DFT results

Within MACE-MPA-0 (machine-learned potential), the (010) surface of Y5S6 (C2/m) (5.8 Å film) is found to have a surface formation energy of 1.31 J/m².
A substitutional vanadium impurity at the silver site in α-silver gallium oxide (substitution level 1/7) was studied in DFT (PBEsol), where its energy of substitution equals 0.30 eV.
A substitutional indium impurity at the germanium site (3-fold site) in ZrGe2N4 (#160) (substitution level 1/8) was studied in HSE06 hybrid DFT (remark: doubtful: it includes the strain energy of another functional's geometry), where its energy of substitution equals 1.75 eV.
Within WC, the (100) InAlS2 surface (#5) (film thickness 20.0 Å) (remark: doubtful: it includes the strain energy of another functional's geometry) is found to have a surface formation energy of 0.07 J/m².
A film, in (0001) orientation, of TaRh3 (approximately 11 Å thick, with Cu on the outermost Rh sites) was studied in SOGGA, where its WF equals 4.60 eV.
Within DFT (PBEsol), the (010) potassium tribromide surface (#2) (film thickness 12.3 Å) is found to have a calculated direct gap Eg,dir of 1.251 eV.
Within HSE06 hybrid DFT, Sr6SeTe5 (C2/m) is found to have a calculated widest band gap in the vicinity of the Fermi level of 2.538 eV and a calculated electronic gap between occupied and empty levels of 2.538 eV.
Ti3Rh3Pt3CuPd2 (#2) was studied in HISS+SOC, where its density of states within about 0.4 eV of the Fermi energy equals 0.354 states/eV per atom and its mixing energy relative to TiRhPtPd and TiRhPtCu in the Pmmm structure equals -2.663 meV/atom.
A neutral indium vacancy in FeNi2InC (#123) (30-atom host supercell) was studied in DFT (PBEsol) (remark: not the ground state; doubtful: two programs disagree under PBEsol), where its net magnetic moment of the simulation cell (spin only) equals 0.040 μ_B and its max. atomic spin moment ms equals 1.098 μ_B.
BaNi2Al9 (P6/mmm) was studied in DFT (PBEsol), where its density of states within about 0.4 eV of the Fermi energy equals 0.347 states/eV per atom.
Within rVV10, a sheet of LaH2Cl (R-3m) (3 layers) is found to have an orientationally averaged effective hole mass (harmonic average) of 0.377 m0.
the (010) AuAgBiSe3 surface (#11) (film thickness 8.2 Å) was studied in vdW-DF, where its ionization potential (IP) equals 4.96 eV.
Within optB88-vdW, Mo substituting for Mn in TiW2Mn (F-43m) (1 in 8) (remark: doubtful: it includes the strain energy of another functional's geometry) is found to have an energy of substitution of 0.15 eV.
MgLa2FeSe6 (R-3) was studied in MACE-MPA-0 (machine-learned potential), where its formation energy from the elements equals -1.20 eV per atom.
A substitutional lead impurity at the indium site (site 1 of 3) in Ag3In2GaSe6 (#5) (substitution level 1/4) was studied in B3PW91 (remark: doubtful: a missing or small moment may come from starting with too little spin, or none), where its calculated widest band gap in the vicinity of the Fermi level equals 0.823 eV, its calculated electronic gap between occupied and empty levels equals 0.000 eV, its net magnetic moment of the simulation cell (spin only) equals 0.000 μ_B and its max. atomic spin moment ms equals 0.000 μ_B.
In the lab, Nb2O5 (P2/m) shows a Poisson's ratio of 0.32 (polycrystal, 295 K, sonic resonance). niobia (#12) was studied in PET-OMat-S (machine-learned potential), where its Poisson's ratio (Voigt–Reuss–Hill average) equals 0.351, its speed of sound (longitudinal, polycrystalline) equals 4.926 km/s, its transverse sound velocity vt of the polycrystalline aggregate equals 2.357 km/s and its θD^el equals 296.7 K.
A substitutional bismuth impurity at the tin site (next to 6 Se) in Sn2Ge2S3Se5 (#156) (substitution level 1/6) was studied in r2SCAN meta-GGA (remark: doubtful: it includes the strain energy of another functional's geometry), where its energy of substitution equals 1.29 eV.
A neutral Mo-on-Hf antisite in ScHfMo4 (F-43m) (24-atom cell, from the pure elements) was studied in DFT (PBEsol), where its defect formation energy equals 1.15 eV.
A neutral nickel vacancy (4-fold site) in Y2RuNi3Ga4 (#115) (30-atom host supercell) was studied in r2SCAN meta-GGA, where its density of states within about 0.4 eV of the Fermi energy equals 0.600 states/eV per atom.
Within DFT-LDA, TiAgIn (#12) is found to have a density of states within about 0.2 eV of the Fermi energy of 0.929 states/eV per atom, a spin polarization ratio near the Fermi energy of -9.48 % and a max. atomic spin moment ms of 0.241 μ_B.
La4Pd2Sn5 (C2/m) was studied in r2SCAN meta-GGA, where its a-axis lattice constant equals 14.73 Å, its unit-cell edge length b equals 4.699 Å and its unit-cell parameter c equals 11.29 Å.
the (100) Cr8N surface (#136) (film thickness 16.5 Å) was studied in DFT-LDA, where its WF equals 5.03 eV.
Within HSE06 hybrid DFT, a neutral Li interstitial in GaGe2Sb (I-42d) (32-atom cell) is found to have a density of states within about 0.4 eV of the Fermi energy of 0.189 states/eV per atom.
A substitutional iridium impurity at the tin site in kesterite-type CZTSe (doped with 12.5% iridium) was studied in SOGGA11, where its calculated electronic gap between occupied and empty levels equals 0.000 eV.